Calculated properties

When PdCo6 (space group C2/m) is calculated with PET-OMat-S (machine-learned potential), the volume is 11.6 Å³/atom.

We ran MACE-MPA-0 (machine-learned potential) on copper zinc tin sulfide (Cu₂ZnSnS₄) (space group #82) (under 8 GPa pressure) and found that its volume is 18.5 Å³/atom. Experiment gives Cu2ZnSnS4 (I-4) at ambient pressure a volume of 20.02 Å³/atom (293 K, diffraction).

When HfScIr₂ intermetallic (space group #225) is calculated with DFT-r2SCAN, the volume is 17.1 Å³/atom.

When Zn₅Cd₃S₄Se₄ (space group #156) is calculated with MACE-MPA-0 (machine-learned potential), the volume is 24.2 Å³/atom.

When C18H12N2S2 (space group P-1) (at 8 GPa) is calculated with BEEF-vdW (remark: doubtful: the cell isn't fully relaxed), the volume is 8.4 Å³/atom.

We ran DFT-r2SCAN on Hg₂SiS₄ (space group #121) and found that its volume is 24.9 Å³/atom.

When Mg₂MnGa₃ intermetallic (space group #166) is calculated with SevenNet-l3i5 (machine-learned potential), the volume is 16.7 Å³/atom.

When silver uranium fluoride (Ag₂UF₆) (space group #189) is calculated with SevenNet-0 (machine-learned potential), the volume is 14.6 Å³/atom.